First-principles data

rhombohedral B6 Np1 O12 (R-3) / HSE06 / calculated least direct gap 3.65 eV / calculated band gap with spin-orbit coupling 3.36 eV
TlSe-type TlInS2 / HSE06 / calculated least direct gap 1.40 eV / calculated band gap with spin-orbit coupling 1.18 eV; vs experiment: TlInS2 (layered, C2/c): band gap 2.28 eV (fundamental absorption edge); TlInS2 (monoclinic layered, C2/c): smallest direct gap 2.28 eV (300 K, optical measurements)